Computed values

According to EAM (force field), TaWMo$_{2}$ in Immm, #71 has a bulk modulus of 259 GPa.

According to sX-LDA, the point defect Ge$_{\mathrm{Te}}^{0}$ in a sheet of GeTe (simulation box of 36 atoms) (remark: doubtful: this k-mesh is coarse for a metal) has a work function of 4.86 eV.

According to optB88-vdW, the point defect V$_{\mathrm{Sn}}^{0}$ (7-fold site) in Rh$_{3}$Sn$_{7}$ in Im$\bar{3}$m, #229 (simulation box of 40 atoms) has a density of states within about 0.4 eV of the Fermi level of 0.403 states/eV per atom.

At the HSE06 level, the (100) facet of MgMnSi in P4/nmm, #129 (t$_{film}$ = 5.7 Å) (remark: doubtful) shows a work function of 4.18 eV.

According to optB86b-vdW, a (100)-oriented film of IrO$_{2}$ (ca. 9 Å thick, outermost oxygen exchanged for selenium) has a work function of 5.09 eV.

At the MS-PBEl level, a neutral Ba vacancy (site 1 of 2) in Ba3SiO in Imma (30-atom cell, from the pure elements) (remark: doubtful: it includes the strain energy of another functional's geometry) shows a formation energy of 1.74 eV.

According to HSE06, the point defect V$_{\mathrm{O}}^{0}$ (site 1 of 2) in K$_{4}$RhO$_{5}$ in I4, #79 (30-site supercell, all Δμ = 0 relative to the elemental phases) (remark: doubtful: it includes the strain energy of another functional's geometry) has a formation energy of 0.21 eV.

According to r2SCAN, CsCo$_{2}$Se$_{2}$ in I4/mmm, #139 has a density of states within about 0.4 eV of the Fermi level of 0.543 states/eV per atom, a spin polarisation near the Fermi level of -57.94 % and a largest spin moment on one atom of 2.240 μB. Measurements on CsCo2Se2 (I4/mmm) find an ordered moment of 0.772 μB (single crystal, for Co, 10 K, single-crystal neutron diffraction).

At the HSE06 level, the (100) facet of Ag$_{2}$Te$_{2}$Se in C2/m, #12 (t$_{film}$ = 10.4 Å) shows a density of states within about 0.2 eV of the Fermi level of 0.304 states/eV per atom.

According to PET-OMat-S (machine-learned potential), CsVP2S7 in C2 has a formation energy of -0.63 eV/atom.

According to PBEsol, Zr$_{6}$NbRh$_{5}$ in Immm, #71 has a density of states within about 0.4 eV of the Fermi level of 0.765 states/eV per atom, a shear modulus (Hill average) of 43.58 GPa, a Young's modulus (Hill average) of 120.6 GPa, a Poisson's ratio (Hill average) of 0.384, a longitudinal speed of sound in a polycrystal of 5.029 km/s and a transverse speed of sound in a polycrystal of 2.181 km/s.

At the r²SCAN+SOC level, the point defect Se$_{\mathrm{P}}$ in Cr$_{6}$AlP in Pm$\bar{3}$, #200 (sublattice concentration 1/4) shows a density of states within about 0.4 eV of the Fermi level of 0.684 states/eV per atom.

At the HSE06 level, Mg$_{12}$CSe$_{11}$ in Cc, #9 (middle dopant–dopant configuration) shows a calculated gap between filled and empty levels of 1.964 eV, a net spin moment of the cell of 4 μB and a largest spin moment on one atom of 1.206 μB.

At the r2SCAN level, BaSr3CaZn in I4/mmm shows a calculated band gap of 0.00 eV.

According to CHGNet 0.3.0 (machine-learned potential), the (110) facet of TiFe$_{2}$In in P4/mmm, #123 (t$_{film}$ = 8.5 Å) has a surface energy of 0.93 J/m2.

According to HSE06, Pb substituting for Ir in Mo3Ir in Pm-3n (25% Pb) has a density of states within about 0.4 eV of the Fermi level of 0.690 states/eV per atom.

At the r2SCAN level, the (0001) facet of AgCu$_{8}$ in R$\bar{3}$, #148 (t$_{film}$ = 12.5 Å) shows a mean distance to the nearest neighbour of 2.537 Å, a distance between the film's outermost nuclei of 10.46 Å and a shortest distance between two atoms of 2.499 Å.

According to HSE06, the point defect Al$_{\mathrm{Cd}}$ (site 2 of 2) in ordered Cd$_{0.4}$Zn$_{0.6}$Te in Cm, #8 (sublattice concentration 1/6) has a calculated widest gap near the Fermi level of 1.770 eV and a calculated gap between filled and empty levels of 0.000 eV. As measured, Cd0.4Zn0.6Te (alloy, zinc blende, F-43m) has an optical gap of 1.7 eV (film, direct; thermally evaporated, annealed at 400 C in Ar, UV-VIS-NIR spectroscopy).

According to r2SCAN, the point defect Cd$_{\mathrm{Ga}}$ in BaPd$_{3}$Ga$_{2}$ in P6/mmm, #191 (sublattice concentration 1/12) has a density of states within about 0.4 eV of the Fermi level of 0.297 states/eV per atom.

At the PET-MAD-S 1.6 (machine-learned potential) level, Ta4SiSe8 in F-43m shows a volume of 21.6 Å³/atom.

At the PBEsol level, Sc3Co7Ga2 in C2/m shows a density of states within about 0.4 eV of the Fermi level of 1.121 states/eV per atom, a spin polarisation near the Fermi level of -33.93 % and a largest spin moment on one atom of 1.109 μB.

At the optB88-vdW level, the point defect Ge$_{\mathrm{Al}}$ in CoAl$_{2}$S$_{4}$ in I4$_{1}$/amd, #141 (sublattice concentration 1/8) (remark: not the ground state; doubtful: it includes the strain energy of another functional's geometry) shows a substitution energy of 2.46 eV.

At the PBEsol+DMFT level, Ir$_{3}$NiSi$_{2}$ in Pmc2$_{1}$, #26 shows a largest lasting moment of a d shell in the paramagnet of 0.121 μB and a largest instantaneous moment of a d shell of 1.002 μB.

According to HSE06, Fe$_{4}$As$_{3}$PSe$_{4}$ in P1, #1 has an electron effective mass of 4.22 m_e.

At the SCAN+rVV10 level, the (010) facet of CsAsH$_{2}$ in Cm, #8 (t$_{film}$ = 11.9 Å) (remark: doubtful: it includes the strain energy of another functional's geometry) shows a surface energy of 0.20 J/m2.

According to r2SCAN, the point defect V$_{\mathrm{Au}}^{0}$ in Ca$_{4}$AuZn in P4/mmm, #123 (simulation box of 24 atoms) has a mean outward shift of the defect site's first shell of neighbours of 0.048 Å and a largest shift of a host atom of 0.050 Å.

According to PBEsol, the (101) facet of Fe$_{5}$CoNi$_{4}$ in P4/m, #83 (t$_{film}$ = 8.9 Å) has a density of states within about 0.2 eV of the Fermi level of 0.947 states/eV per atom, a spin polarisation near the Fermi level of -57.14 % and a largest spin moment on one atom of 2.968 μB.

At the r2SCAN level, the point defect Mo$_{\mathrm{Zr}}$ (site 1 of 3) in HfZr$_{5}$N$_{6}$ in P$\bar{6}$m2, #187 (sublattice concentration 1/20) shows a substitution energy of 3.23 eV.

According to r2SCAN, the (11-20) surface of Ge3SeTe2 in P3m1 (4.1 Å film) has a surface energy of 0.21 J/m2.

According to HSE06, a (100)-oriented film of WRh$_{2}$Co (t$_{film}$ ≈ 8 Å, surface ∥ parent {0001}_hex) has a density of states within about 0.2 eV of the Fermi level of 0.346 states/eV per atom, a spin polarisation near the Fermi level of -20.72 % and a largest spin moment on one atom of 2.012 μB.

According to PBEsol, the (110) surface of CrIr in P4/mmm (9.3 Å film) (remark: doubtful) has a work function of 4.98 eV.

According to r²SCAN+D3(BJ), the point defect As$_{\mathrm{Se}}$ (site 1 of 2) in ordered GaSe$_{0.5}$S$_{0.5}$ in Pmn2$_{1}$, #31 (sublattice concentration 1/8) (remark: doubtful) has a net spin moment of the cell of 0.222 μB and a largest spin moment on one atom of 0.045 μB.